First-principles data

Li4NiCu7Si4 in P-43m / DFT (r2SCAN) / E$_{form}$: -0.24 eV per atom
cubic Dy2RuGa6 in Fm-3m / rev-vdW-DF2 / E$_{form}$: -0.55 eV per atom
MnNiF$_4$ in C2/m, #12 / r²SCAN+U / calculated density: 4.69 g/cc
rubidium hexafluoroniobate in I4$_1$, #80 / DFT (PBE) / E$_{form}$: -3.13 eV per atom
MnNa$_2$O$_2$ in Immm, #71, double counting: following, kelvin: 600 / PBEsol+DMFT at 600 K / percentage of magnetic-ion-derived states at the poorer edge of the DMFT gap E$_g$, reported as 0 if E$_g$ is zero or set by a wide band: 0.0 %
Ti$_3$La$_4$O$_{12}$ in R$\bar{3}$, #148 / DFT (PBE) / theoretical E$_g$ (direct): 3.02 eV; vs experiment: band gap = 3.95 eV (powder, diffuse reflectance onset)
MnCoZnTe$_3$ in Imm2, #44 / DFT (r2SCAN) / E$_{form}$: -0.37 eV per atom
IrNa$_2$H$_7$ in Cmcm, #63 / DFT (r2SCAN) / H Bader charge: -0.27 e
USc$_4$N$_5$ in I4/mmm, #139 / DFT (r2SCAN) / E$_{form}$: -2.00 eV per atom
AgAsS$_2$ in P2$_1$, #4 / DFT (PBE) / net spin moment: 0.00 Bohr magnetons per atom
HfCu$_2$Cl$_4$F$_2$ in Fmmm, #69 / DFT (r2SCAN) / E$_{form}$: -1.92 eV per atom
barium ditelluride in I4/mmm, #139 / DFT (PBE) / net spin moment: 0.00 Bohr magnetons per atom
AgHf in P4/nmm, #129, no spin / DFT (r2SCAN) / calculated density: 12.06 g/cc / cohesive energy E$_c$: 4.69 eV per atom / D(E$_F$): 0.36 per eV per atom
WGdP in P$\bar{6}$2m, #189 / DFT (r2SCAN) / calculated density: 11.25 g/cc / energy above the convex hull of competing phases: 680 meV per atom / cohesive energy E$_c$: 5.64 eV per atom / D(E$_F$): 0.57 per eV per atom
Ge(SeO3)2 in P21/c / DFT (r2SCAN) / net spin moment: 0.00 Bohr magnetons per atom
Cd$_2$NiY$_6$ in Immm, #71 / DFT (r2SCAN) / net spin moment: 0.00 Bohr magnetons per atom